First-principles data

Crystal  Space group  Case  Method  V/N [Å³ per atom]  lab value
AlAsB₃Sb₃  R3m, rhombohedral  -  PET-OMAD-S (machine-learned potential)  19.0  -
In5PSb4  I-4  -  PBEsol+D3(BJ)  31.9  -
barium strontium hafnium oxide BaSrHf₂O₆  R3, rhombohedral  -  r²SCAN  15.4  -
ordered Ga₀.₂₅Al₀.₇₅Sb  I-42m, tetragonal  -  PET-OMAD-S (machine-learned potential)  29.0  -
intermetallic Zr₂Sn  I4/mcm, tetragonal  -  MACE-MPA-0 (machine-learned potential)  22.8  -
iridium copper zinc silicide IrCuZn₄Si₂  P-6m2, hexagonal  -  mBEEF  14.3  -
tetragonal hafnium(IV) oxide  -  under 5 GPa pressure  PET-OMat-S+D3(BJ) (machine-learned potential)  10.7  HfO2 (P21/c) at ambient pressure: volume 11.53 Å³/atom (diffraction)
GeH₂Rb  C2, monoclinic  -  N12-SX  24.7  -
intermetallic Hf₂RhAu₃  P4mm, tetragonal  -1% strain applied along the [110] axis  GGA-PBEsol  17.3  -
ZnSi  R-3m  -  BEEF-vdW  15.4  -
AlLi₂S₂Se₂Tl  C2, monoclinic  -  r²SCAN  23.2  -
Ta2Ir  I4/mmm  -  AM05  16.5  -